Calculated properties

1. LaCu2AsP (I4mm), on the lattice of LaRu2AsP: WC density of electronic states g(E) within roughly 0.2 eV on either side of the Fermi level 0.361 states/eV per atom
2. CaHfO3 (#161): r2SCAN meta-GGA lowest optical phonon frequency at Γ (imaginary shown as negative) 160.8 cm^-1
3. K2BaSnI6 (#146), +0.8% uniaxial strain along [11-20]: MACE-MPA-0 (machine-learned potential) (remark: without LO-TO splitting) highest optical phonon frequency at Γ 100 cm^-1
4. KRb2VO4 (#121), at 2.5 GPa: DFT-LDA orientationally averaged electronic relative permittivity εr,∞ 2.896, n_avg (long-wavelength limit, mean over directions) 1.702, Δn (ne − no) -0.021
5. Nb2Al (Fmmm): DFT (PBEsol) average volume per atom 17 Å³/atom
6. hexagonal MnCoGe (#194): HISS calculated band gap 0.0 eV
7. SrLiAs (#187): PET-OMat-S (machine-learned potential) GH 24.70 GPa, isotropic Young's modulus in the Voigt–Reuss–Hill (VRH) scheme 60.39 GPa, elastic stiffness constant C11 83.09 GPa, elastic stiffness constant C12 21.09 GPa, elastic stiffness constant C13 10.10 GPa, elastic stiffness constant C33 78.69 GPa
8. ordered GaP0.25Sb0.75 (#115): DFT (PBEsol) formation energy from the elements -0.1 eV atom⁻¹
9. Rb2AgRhH6 (#164), -3% biaxial strain in the (0001) plane: r2SCAN+D3(BJ)-ATM (remark: without LO-TO splitting) highest optical phonon frequency at Γ 1847 cm^-1
10. Li2TlGaTe4 (I-4), +2% uniaxial strain along [001]: r2SCAN meta-GGA lowest optical phonon frequency at Γ (imaginary shown as negative) 40.98 cm^-1, orientationally averaged electronic relative permittivity εr,∞ 7.843, n_avg (long-wavelength limit, mean over directions) 2.800
11. Sr2Cd2SiGe (#99), on the lattice of Sr2Mg2SiGe: MACE-MPA-0 (machine-learned potential) (remark: without LO-TO splitting) highest optical phonon frequency at Γ 204 cm^-1
12. cubic TaC, -1.6% biaxial strain in the (110) plane: rev-vdW-DF2 density of electronic states g(E) within roughly 0.2 eV on either side of the Fermi level 0.305 states/eV per atom, mean Fermi speed 9.703 10⁵ m/s, ⟨σ∥⟩ (tension positive) -11.26 GPa
13. Mg4GeSe5 (#87), +0.5% biaxial strain in the (001) plane: DFT (PBEsol) average volume per atom 21 Å³/atom
14. antifluorite Li2O: DFT-LDA average volume per atom 8 Å³/atom; vs measured: volume 8.26 Å³/atom (diffraction)
15. NaGaS2 (#164): rSCAN calculated Eg^dir 2.369 eV
16. 2H-WSe2 (#194): rev-vdW-DF2 (remark: without LO-TO splitting) highest optical phonon frequency at Γ 300 cm^-1; vs measured: highest zone-centre phonon 310 cm⁻¹ (resonant Raman scattering)
17. ordered AlP0.25Sb0.75 (#121): vdW-DF-cx average volume per atom 27 Å³/atom
18. Zn4OTeS2 (P-42m): OFR2 formation energy referenced to the P-43m phases of Zn4OS3 and Zn4OTe3 44.55 meV atom⁻¹
19. Pb5SnS5Se (#156), +3.6% biaxial strain in the (0001) plane, other dimensions held: DFT-LDA (remark: doubtful: the gap is so narrow that the bands may be crossed or inverted) calculated Eg^dir 0.288 eV
20. Ti2ZnN MAX phase, +2% biaxial strain in the (0001) plane: r2SCAN+rVV10 density of electronic states g(E) within roughly 0.2 eV on either side of the Fermi level 0.429 states/eV per atom, elastic strain energy 11.19 meV atom⁻¹, ⟨σ∥⟩ (tension positive) 6.965 GPa
21. YCuTl5 (#123): SevenNet-l3i5 (machine-learned potential) bulk modulus K 45 GPa
22. W3SnS6Se2 (P3m1): r2SCAN+D3(BJ) average volume per atom 20 Å³/atom
23. CaGa2SiP2N2 (#42): SevenNet-0 (machine-learned potential) GH 26.95 GPa, isotropic Young's modulus in the Voigt–Reuss–Hill (VRH) scheme 72.38 GPa, maximum phonon frequency at Γ (simulation cell) 706.9 cm^-1, Poisson's ratio (Voigt–Reuss–Hill average) 0.343, polycrystalline longitudinal sound velocity 5.535 km s⁻¹, polycrystalline transverse sound velocity 2.706 km s⁻¹
24. Sn5CdS6 (C2/m): DFT-LDA calculated Eg^dir 0.320 eV